First-principles data

[PBEsol] Cu3GeO5 [Pmm2]: heat of formation = -0.86 eV/atom
[r2SCAN] NaFeS2 (sodium iron sulfide) [R-3m, No. 166]: mean atomic volume = 18.3 Å³ per atom [lab value: NaFeS2 (I222): volume 22.84 Å³/atom (diffraction)]
[r²SCAN+U+rVV10] Na5Mn4AlO10 [C2/m]: maximum atomic magnetic moment μ_max = 3.29 Bohr magnetons, magnetisation μ_0M = 0.00 T, energy gain of the FM state over the most stable alternative spin configuration = -40.2 meV per magnetic atom
[r²SCAN, on the structure from HSE06, of the electrons alone, at long wavelengths] Sr2Hf2Ta2O11 [P-1]: refractive index n (r2SCAN) = 2.111, birefringence calculated with r²SCAN = 0.048
[r²SCAN+rVV10] LiSrScTe3 (lithium strontium scandium telluride) [Cmcm, No. 63]: elastic shear modulus = 21 GPa, Young's modulus E = 55 GPa
[r²SCAN linear response, mean field] Cr(SeO3)2 [P21/c, No. 14], transition: Curie: linear-response mean-field estimate of the Curie point = 130 K
[r2SCAN] LuNiP [P63/mmc]: mean atomic volume = 15.8 Å³ per atom
[HSE06] BaCoO2 (barium cobalt oxide) [P3121, No. 152]: theoretical direct band gap = 2.62 eV
[r2SCAN] FeNiPt intermetallic [Imm2, No. 44]: mean atomic volume = 12.8 Å³ per atom
[HSEsol] Sr2P2Se6 [P21/c, No. 14]: mean atomic volume = 26.2 Å³ per atom [lab value: volume 26.68 Å³/atom (diffraction)]
[PBE] barium fluoride [P6222, No. 180]: heat of formation = -3.58 eV/atom [lab value: BaF2 (Fm-3m): formation enthalpy -287.9 kcal/mol, or -4.162 eV/atom (298 K)]
[r²SCAN+rVV10] K3PdP2I [P21/m, No. 11]: magnetic moment = 0.00 μ_B/atom
[r2SCAN] Be3SiB2 [Pn-3m, No. 224], non-spin-polarized: D_calc = 2.49 g/cm³, cohesive energy of the solid = 4.76 eV/atom, density of states at the Fermi level = 0.055 per eV per atom
[r2SCAN] CsLuO2 [I-42d]: theoretical band gap E_g = 3.56 eV
[r2SCAN] ditantalum silicide [I4/mcm, No. 140]: bulk modulus B_0 = 229 GPa
[PBEsol+DMFT at 600 K, paramagnetic] MgMnCl4 (magnesium manganese chloride) [P2/m, No. 10], double counting: following, kelvin: 600: theoretical energy gap of the paramagnetic state from dynamical mean-field theory = 4.9 eV, largest long-lived local moment along one axis in paramagnetic DMFT = 4.9 Bohr magnetons, highest DMFT-calculated instantaneous local moment along the quantization axis = 4.88 Bohr magnetons
[r2SCAN] RbZn4TlSb4 (rubidium zinc thallium antimonide) [C2, No. 5], non-spin-polarized: mean atomic volume = 26.8 Å³ per atom
[r²SCAN with spin-orbit coupling] Ca5Sb4 (calcium antimonide) [Cmce, No. 64]: VBM spin splitting (r2SCAN) = 0.000 meV, Rashba spin-orbit coupling strength at the top of the valence band in r2SCAN = 0.00 eV Å, r2SCAN spin splitting at the conduction band minimum = 0.000 meV, r2SCAN Rashba coefficient α_R at the CBM = 0.00 eV Å, valley splitting Δ_v of the valence band edge at the r²SCAN level = 0.000 meV
[r²SCAN+rVV10] Li5CaYbBi3 intermetallic [I4mm, No. 107]: bulk modulus B_0 = 35 GPa
[r²SCAN+rVV10] BaCu2Cl6 [P21]: maximum atomic magnetic moment μ_max = 0.58 Bohr magnetons, magnetisation μ_0M = 0.00 T, energy gain of the FM state over the most stable alternative spin configuration = -2 meV per magnetic atom
[r2SCAN] lanthanum niobate [I41/amd, No. 141]: D_calc = 4.96 g/cm³, E_compound − E_competing phases = 77 meV per atom, cohesive energy of the solid = 6.97 eV/atom [lab value: LaNbO4 (monoclinic, C2/c): density 5.906 g/cm³ (powder, X-ray density, XRD unit cell)]
[PBE] SrMnCr2S6 (strontium manganese chromium sulfide) [C2/m, No. 12]: magnetic moment = 0.00 μ_B/atom
[r²SCAN+U] BaVO3 [P63/mmc]: maximum atomic magnetic moment μ_max = 0.53 Bohr magnetons, magnetisation μ_0M = 0.00 T, energy gain of the FM state over the most stable alternative spin configuration = -76 meV per magnetic atom
[r2SCAN] pyrargyrite (Ag3SbS3) [R3c]: heat of formation = -0.21 eV/atom [lab value: formation enthalpy -141 kJ/mol (298 K, EMF)]
[r²SCAN+U] LiNbO3-type lead nickelate: energy of the lowest non-altermagnetic order relative to the lowest altermagnetic order = 12.8 meV per magnetic atom, avg. altermagnetic splitting ΔE_avg = 0.035 eV, maximal altermagnetic spin-splitting energy = 0.20 eV
[r2SCAN] Lu3Re5Si (lutetium rhenium silicide) [C2/m, No. 12]: mean atomic volume = 17.6 Å³ per atom
[r²SCAN+rVV10] Ba2Sn3O7(OH)2 [P-1, No. 2]: elastic shear modulus = 83 GPa, Young's modulus E = 206 GPa
[r²SCAN+D4] GeSb3AsTe4 [Cm]: magnetic moment = 0.00 μ_B/atom
[HSE06] Be2PN3 [Cmc21]: theoretical band gap E_g = 5.15 eV
[HSE06] Ni2PdCl6 (nickel palladium chloride) [P-3m1, No. 164]: magnetic moment = 0.22 μ_B/atom
[HSE06] LiTiPdGa intermetallic [F-43m, No. 216]: mean atomic volume = 14.1 Å³ per atom
[r²SCAN+rVV10] LiMg2InTe4 (lithium magnesium indium telluride) [Cmc21, No. 36]: mean atomic volume = 33.0 Å³ per atom